Computed values

Crystal & Symmetry & Theory & Remark & Result & lab value \\
\hline
cubic KGdIrH6 & F-43m & DFT (r2SCAN) & the magnetic order is undecided & max. atomic moment 6.89 μB; μ0M 0.00 T; abs(P(EF)) 0.0 %; energy gain of the FM state over the most stable alternative spin configuration -2 meV per magnetic atom & - \\
trigonal Li2CrCl6 & P-31m & r2SCAN+rVV10 & - & max. atomic moment 2.37 μB; μ0M 0.14 T; abs(P(EF)) 100 %; energy gain of the FM state over the most stable alternative spin configuration 45 meV per magnetic atom & - \\
hexagonal V2FeBe3 & P63/mmc & DFT (r2SCAN) & - & max. atomic moment 2.05 μB; μ0M 0.00 T; abs(P(EF)) 0.0 %; energy gain of the FM state over the most stable alternative spin configuration -30 meV per magnetic atom & - \\
orthorhombic Sr2NbO4 & Pbam & r2SCAN+rVV10 & the magnetic order is undecided & max. atomic moment 0.43 μB; μ0M 0.11 T; energy gain of the FM state over the most stable alternative spin configuration 0.0 meV per magnetic atom & - \\
orthorhombic copper(II) fluoride & Pbca & DFT (r2SCAN) & - & max. atomic moment 0.74 μB; μ0M 0.00 T; energy gain of the FM state over the most stable alternative spin configuration -23 meV per magnetic atom & CuF2 (P21/c): ordered moment 0.75 μB (for Cu, at 1.9 K, by neutron diffraction, on a powder) \\
rhombohedral In3Cr5O12 & R3 & r2SCAN+U & - & max. atomic moment 2.47 μB; μ0M 0.78 T; energy gain of the FM state over the most stable alternative spin configuration 0.7 meV per magnetic atom & - \\
hexagonal CaCrC2 & P63/mmc & DFT (PBE) & - & max. atomic moment 0.85 μB; μ0M 0.00 T; abs(P(EF)) 0.0 %; energy gain of the FM state over the most stable alternative spin configuration -34 meV per magnetic atom & - \\
γ-lithium iron(III) oxide & - & r2SCAN+U & - & max. atomic moment 3.96 μB; μ0M 0.00 T; energy gain of the FM state over the most stable alternative spin configuration -176 meV per magnetic atom & ordered moment 4.5 μB (tetragonal, for Fe, 77 K) \\